Mo3SnS5Se3 (#156) by PBE+D3(BJ) -> heat of formation -0.63 eV atom⁻¹
RuFeNiAl (F-43m), +0.8% uniaxial strain along [111] by GGA-PBE -> volume 12.8 Å³/atom
Ba2AgSb (Fm-3m), +1% biaxial strain in the (110) plane by DFT-LDA -> volume 33.4 Å³/atom
MoSeTe (#187), -4.5% biaxial strain in the (0001) plane by DFT-LDA (remark: without LO-TO splitting) -> maximum zone-center phonon frequency (no LO-TO splitting) 354 1/cm
LaGdO3 (P3m1), +2% biaxial strain in the (0001) plane by PW91 -> largest local magnetic moment (spin contribution) 6.892 Bohr magnetons
zirconium titanate (#115), at 2 GPa by GGA-PBEsol (remark: doubtful) -> directionally averaged hole effective mass (harmonic mean) 1.566 m₀
Ba2CaSn3O9 (#123) by MACE-MPA-0 (machine-learned potential) (remark: without LO-TO splitting) -> maximum zone-center phonon frequency (no LO-TO splitting) 750 1/cm
Sr2ScBiO6 (#123) by GGA-PBE -> heat of formation -2.33 eV atom⁻¹
TaWN2 (Pmm2), +3% biaxial strain in the (010) plane by GGA-PBE -> lowest ω_opt(Γ) (< 0 if imaginary) 97.70 1/cm
4H-germanium by PET-OMAD-S (machine-learned potential) -> volume 22.8 Å³/atom [experiment: Ge (Fd-3m): volume = 22.63 Å³/atom (298 K, diffraction)]
Cu2CoMnO4 (#119) by PET-OMat-S (machine-learned potential) (remark: doubtful: it relaxed to a cell whose proportions differ from the given one's by over 8%) -> c44 35.94 GPa, ν_VRH 0.348, polycrystalline longitudinal sound velocity 5.444 km s⁻¹, aggregate shear-wave velocity V_S 2.631 km s⁻¹, Debye temperature Θ_D from the average sound velocity 402.2 K
La2CoAlO6 (#123) by AM05 (remark: doubtful) -> density of states within about 0.2 eV of the Fermi energy 0.276 states/eV per atom
α-germanium monotelluride, at 3 GPa by GGA-PBEsol -> relative volume variation -5.536 %
CsRbNaScF6 (#131) by GGA-PBE -> volume 17.5 Å³/atom
Ge4S2SeTe (#6) by rev-vdW-DF2 -> heat of formation -0.23 eV atom⁻¹
Li2Mn3TaO8 (C2/m) by HSE -> largest local magnetic moment (spin contribution) 3.771 Bohr magnetons
Tl2Cu2SnS4 (Ibam), +2.4% biaxial strain in the (100) plane by GGA-PBEsol -> lattice parameter a 5.073 angstrom, b lattice parameter 11.58 angstrom, unit-cell parameter c 13.68 angstrom, theoretical density 6.467 g/cm3, nearest-neighbor distance averaged over all atoms 2.500 angstrom, shortest S–X distance (X in the first shell) 2.282 angstrom [experiment: Tl2Cu2SnS4 (Ibam): a = 5.379, b = 11.268, c = 13.413 Å (175 K, diffraction, on the paper's own axes)]
LaAgLi (P-6m2) by r²SCAN -> density of states within about 0.2 eV of the Fermi energy 0.850 states/eV per atom, avg. Fermi velocity v_F 3.560 10⁵ m/s
VMo3N4 (P2/m) by PET-MAD-S 1.6 (machine-learned potential) -> volume 9.7 Å³/atom
InGaAlP3 (#156) by GGA-PBEsol -> bulk modulus B_0 78 GPa
AgCu2Al (F-43m), at 3 GPa by GGA-PBEsol -> density of states within about 0.2 eV of the Fermi energy 0.260 states/eV per atom, avg. Fermi velocity v_F 12.56 10⁵ m/s
WMoTe4, 2D sheet by r²SCAN (remark: without LO-TO splitting) -> maximum zone-center phonon frequency (no LO-TO splitting) 284 1/cm
Ba2ZrTiO6 (Amm2), +3% biaxial strain in the (001) plane by GGA-PBE -> volume 15.2 Å³/atom
Ta6O13 (C2/m), +2.4% biaxial strain in the (001) plane, other dimensions held by GGA-PBE (remark: doubtful) -> energy relative to the unstrained structure 20.24 meV atom⁻¹
Mn3AgN (#115) by GGA-PBEsol -> lattice parameter a 3.911 angstrom, unit-cell parameter c 3.789 angstrom, theoretical density 8.215 g/cm3, nearest-neighbor distance averaged over all atoms 2.075 angstrom
LiInO2 (P4/mmm), started as P4mm by TPSS (remark: doubtful: it includes the strain energy of another functional's geometry) -> heat of formation -1.43 eV atom⁻¹
CdI2-type hafnium(IV) selenide, +1.5% biaxial strain in the (0001) plane by r²SCAN+rVV10 -> directionally averaged hole effective mass (harmonic mean) 0.563 m₀, energy relative to the unstrained structure 4.950 meV atom⁻¹, mean in-plane normal stress in the tension-positive convention 2.112 GPa
SnGe2Si2 (#8) by MACE-MPA-0 (machine-learned potential) -> bulk modulus B_0 68 GPa
K3BaSe2I (#123), on the lattice of K3BaSe2Br by B3LYP -> calculated band gap 2.11 eV
Mg3ZnO4 (#221), +1% biaxial strain in the (001) plane by DFT-LDA (remark: doubtful; without LO-TO splitting) -> maximum zone-center phonon frequency (no LO-TO splitting) 536 1/cm
Cd3Se2Te (#156), +3% biaxial strain in the (0001) plane, other dimensions held by GGA-PBEsol (remark: doubtful: the gap is so narrow that the bands may be crossed or inverted) -> calculated band gap 0.09 eV
TiNiSi2 (#123), +2% biaxial strain in the (001) plane, other dimensions held by GGA-PBE -> density of states within about 0.2 eV of the Fermi energy 0.494 states/eV per atom, avg. Fermi velocity v_F 4.168 10⁵ m/s, energy relative to the unstrained structure 10.76 meV atom⁻¹, mean in-plane normal stress in the tension-positive convention 6.485 GPa